Calculated properties

delafossite CuInO2 (R-3m, no. 166) by PBE+D3 => computed band gap 0.23 eV
Sb2SeTe2, 2D form, biaxially strained in plane by -0.5% by PBE (remark: without LO-TO splitting) => top optical phonon 182 cm⁻¹
Ge3Sn (P-4m2), -2% biaxial strain in the (100) plane by PBE => density of states within about 0.2 eV of the Fermi level 0.062 states/eV per atom, energy relative to the unstrained cell 7.907 meV/atom, mean in-plane stress, positive in tension -2.342 GPa
CdCu3S3Se (Amm2) by PBE => elastic Debye temperature 211.3 K
PtCuAl2 (P-3m1) by r2SCAN => computed band gap 0.00 eV
MgCoNi2C (P4/mmm, no. 123), shear strain of +3% between the [100] and [001] directions by PBEsol => mean distance to the nearest neighbour 2.014 Å, shortest distance from C to its first shell of neighbours 1.838 Å, longest distance from C to its first shell of neighbours 1.896 Å
WMoP2As2 (Cm, no. 8) by PBEsol => computed band gap 0.00 eV
Cu2InGaO4 (P-3m1, no. 164), at p = 6 GPa by PBEsol => lattice constant a 3.079 Å, lattice constant c 11.51 Å, density 6.603 g/cm³, mean distance to the nearest neighbour 1.881 Å, shortest distance from Ga to its first shell of neighbours 2.018 Å, longest distance from Ga to its first shell of neighbours 2.018 Å
SnGeSi2O8 (C2, no. 5) by MACE-MPA-0 (machine-learned potential) (remark: without LO-TO splitting) => top optical phonon 1042 cm⁻¹
Al2SeS, 2D form by RPBE => ionization potential 5.95 eV
LiSbSe2 (Cmme, no. 67) by PET-OMat-S (machine-learned potential) => transverse speed of sound in a polycrystal 2.229 km/s, elastic Debye temperature 257.9 K
NbSn2 (Fddd), +0.5% uniaxial strain along [010] by LDA => lattice constant a 5.591 Å, lattice constant b 9.781 Å, lattice constant c 18.88 Å, density 8.502 g/cm³, mean distance to the nearest neighbour 2.854 Å, shortest distance from Nb to its first shell of neighbours 2.817 Å [expt.: NbSn2 (Fddd): a = 5.626, b = 9.874, c = 19.116 Å (diffraction, on the paper's own axes); unstrained NbSn2 (Fddd): density 8.08 g/cm³]
InBN2 (R3m, no. 160), at p = 5 GPa by PET-OMAD-S (machine-learned potential) => volume 10.2 Å³ per atom
Ca2AuAs (Fm-3m, no. 225), (110) plane strained biaxially by -3% by CHGNet 0.3.0 (machine-learned potential) (remark: without LO-TO splitting) => top optical phonon 163 cm⁻¹
CaMgHf2P4 (P4/mmm) by PBE => density 5.835 g/cm³, mean distance to the nearest neighbour 2.674 Å, lattice constant a 5.386 Å, lattice constant c 5.348 Å, mean distance from the Hf site to its 6 nearest neighbours 2.687 Å
La4FeRu3Si4 (I-42m, no. 121) by MS2 => density of states within about 0.4 eV of the Fermi level 0.656 states/eV per atom